First-principles data

HSEsol run on rock-salt VN in Fm-3m, No. 225 finished: bulk elastic modulus = 286 GPa; vs measured: VN (Fm-3m): bulk modulus 268 GPa (single crystal, film, Voigt-Reuss-Hill average of measured single-crystal elastic constants)